Computed values

DFT (PBEsol) gives V2MoFe [Fm-3m] a Poisson's ratio ν_H in the Hill approximation of 0.295, a longitudinal acoustic velocity (polycrystalline average) of 6.982 km s⁻¹, a transverse elastic wave velocity in the polycrystal of 3.765 km s⁻¹ and a Debye temperature (elastic) of 537.5 K.
hybrid DFT (HSE06) gives monoclinic LaSe2 (lanthanum diselenide) [C2/m] a calculated band gap of 2.0 eV. Experiment gives LaSe2 (P21/c) a band gap of 1.06 eV (film, optical transmission).
r2SCAN+rVV10 gives orthorhombic scandium indium zinc selenide (ScInZnSe3) [Cmcm] (under biaxial strain of +2% in the (010) plane) a volume per atom of 25 Å3/atom.
DFT (r2SCAN) gives monoclinic calcium tin oxide (CaSn2O5) [C2/c] a density ρ of 5.300 g/cm3, a mean nearest-neighbor separation of 2.005 angstrom, a cell length a of 6.896 angstrom, a cell length b of 9.469 angstrom, a c-axis lattice parameter of 7.464 angstrom and a lattice parameter β (conventional cell) of 113.2 deg.
GFN1-xTB (tight binding) gives rhombohedral InGa3PAs3 [R3m] a volume per atom of 24 Å3/atom.
vdW-DF-cx predicts that trigonal hafnium zirconium titanium selenide (HfZrTiSe6) [P312] (at 0.5 GPa) has a mean density of states in a window of roughly ±0.2 eV centred on E_F of 0.197 states/eV per atom.
DFT (r2SCAN) predicts that CrCo5 [P4/mmm] has a density ρ of 8.822 g/cm3, a mean nearest-neighbor separation of 2.461 angstrom, a cell length a of 2.461 angstrom, a c-axis lattice parameter of 10.78 angstrom and a ⟨d⟩ from the Co site to its 12 NNs of 2.482 angstrom.
DFT (PBEsol) gives rhombohedral Ba-Sr-Zn-Ga compound BaSrZnGa [R3m] a volume per atom of 35 Å3/atom.
HSE06+BSE gives orthorhombic SiH3Cl (monochlorosilane) [Cmc2_1] (at 4 GPa) a binding energy of the lowest Q = 0 exciton of 0.856 eV, an optical gap (lowest bright exciton) of 5.763 eV and a refractive index at 589 nm including excitonic effects of 1.907.
DFT (r2SCAN) gives orthorhombic Sr2TaNO3 [Cmcm] a volume per atom of 15 Å3/atom.
SevenNet-l3i5 (machine-learned potential) predicts that orthorhombic RbHS (rubidium hydrosulfide) [Cmcm] (under biaxial strain of -1% in the (001) plane) has a strain energy of 0.393 meV/atom and a mean biaxial stress (tension positive) of -0.228 GPa.
DFT (r2SCAN) gives trigonal sodium scandium telluride (NaScTe2) [P-3m1] a formation enthalpy of -1.4 eV/atom.
SCAN predicts that V2AlO [P63/mmc] has a mean density of states in a window of roughly ±0.2 eV centred on E_F of 0.705 states/eV per atom.
optB88-vdW predicts that Cu2SiSe2Te [Imm2] has a formation enthalpy of -0.2 eV/atom.
HISS predicts that tetragonal Zr-Sn compound Zr2Sn [I4/mmm] has a volume per atom of 22 Å3/atom.
hybrid DFT (HSE06) gives trigonal SrSnP2O8 [P-3] an electron effective mass m* of 0.58 m₀.